Computed values

When WN₂ in P6₄22 is calculated with evGW0 from r2SCAN, the lowest direct quasiparticle bandgap at the evGW₀ level is 1.83 eV.
We ran evGW0 from r2SCAN on Ag₂BaGeS₄ in I-42m and found that its lowest direct quasiparticle bandgap at the evGW₀ level is 2.63 eV.
When HgAg₂SiSeS₃ in Cm is calculated with evGW0 from r2SCAN, the lowest direct quasiparticle bandgap at the evGW₀ level is 1.74 eV.
We ran evGW0 from r2SCAN on layered NbLiO₂ and found that its lowest direct quasiparticle bandgap at the evGW₀ level is 2.61 eV.
When Sc₃O₄Br in Cmcm is calculated with evGW0 from r2SCAN, the lowest direct quasiparticle bandgap at the evGW₀ level is 7.29 eV.
We ran evGW0 from r2SCAN on corundum-type Ta₂Mg₄O₉ in P-3c1 and found that its lowest direct quasiparticle bandgap at the evGW₀ level is 7.36 eV.
We ran evGW0 from r2SCAN on CdSnSb2 in I-42d and found that its lowest direct quasiparticle bandgap at the evGW₀ level is 0.30 eV.
Experimentally, AlN (F-43m) has a smallest direct gap of 5.93 eV (film, spectroscopic ellipsometry). When cubic AlN in F-43m is calculated with evGW0 from r2SCAN, the lowest direct quasiparticle bandgap at the evGW₀ level is 6.50 eV.
We ran evGW0 from r2SCAN on Zn₂Ge₃O₈ in P4₃32 and found that its lowest direct quasiparticle bandgap at the evGW₀ level is 5.66 eV.
We ran evGW0 from r2SCAN on zircon-type TaBO₄ and found that its lowest direct quasiparticle bandgap at the evGW₀ level is 5.94 eV.
When Ti₅Zn₄GeO₁₆ in Cm is calculated with evGW0 from r2SCAN, the lowest direct quasiparticle bandgap at the evGW₀ level is 4.74 eV.
We ran evGW0 from r2SCAN on PdMgF₆ in R-3 and found that its lowest direct quasiparticle bandgap at the evGW₀ level is 6.48 eV.
When α-SrSiO₃ is calculated with evGW0 from r2SCAN, the lowest direct quasiparticle bandgap at the evGW₀ level is 8.25 eV.
When Ga₂Sr₃N₄ in Pnna is calculated with evGW0 from r2SCAN, the lowest direct quasiparticle bandgap at the evGW₀ level is 3.14 eV.
We ran evGW0 from r2SCAN on CdHg₂MgSe₄ in I-42m and found that its lowest direct quasiparticle bandgap at the evGW₀ level is 1.40 eV.
When BaGeTeO₆ in P-6c2 is calculated with evGW0 from r2SCAN, the lowest direct quasiparticle bandgap at the evGW₀ level is 6.49 eV.